[LDA] Ta2P3 (P-6m2, hexagonal): electronic DOS in a window of about ±0.2 eV centered on the Fermi energy = 0.654 states/eV per atom
[PBEsol] BaHfS3 (barium hafnium sulfide) (R-3c, rhombohedral): ΔHf = -1.91 eV/atom
[HSE06] Ti2NbRhAl4 (Pmmm, orthorhombic) (remark: doubtful: it includes the strain energy of another functional's geometry): ΔHf = -0.61 eV/atom
[PBEsol] RbScGeCl6 (P312, trigonal), (10-10)-plane biaxial strain: -0.75%: minimum optical phonon frequency ω_min at the Γ point (imaginary modes negative) = 23.68 cm-1
[r2SCAN] Pd4AuSn (C2/m, monoclinic), ε_[001] = -1.5%, uniaxial: volume per atom = 16.0 A^3/atom
[HSE06] NiSi (Pmmn), on the lattice of NiAl: calculated Eg = 0.00 eV [experiment: unstrained NiSi (Pnma): band gap = 0 eV (metallic, no gap)]
[r²SCAN+rVV10] PtAlF6 (C2/m, monoclinic) (remark: without LO-TO splitting): ω_max(Γ) = 668 cm-1
[rVV10] ScFClI (R3m): minimum optical phonon frequency ω_min at the Γ point (imaginary modes negative) = 90.22 cm-1
[SevenNet-l3i5 (machine-learned potential)] zinc-blende ZnS (F-43m): volume per atom = 20.2 A^3/atom [experiment: volume = 19.78 Å³/atom (diffraction)]
[HSE06] SrLi2 (P6/mmm, hexagonal) (remark: without LO-TO splitting): ω_max(Γ) = 284 cm-1
[optB88-vdW] CdHgSTe (Cm, monoclinic): volume per atom = 31.7 A^3/atom
[WC] Be4IrIn (F-43m, cubic), lattice fixed to that of Be4IrAl: calculated Eg = 0.32 eV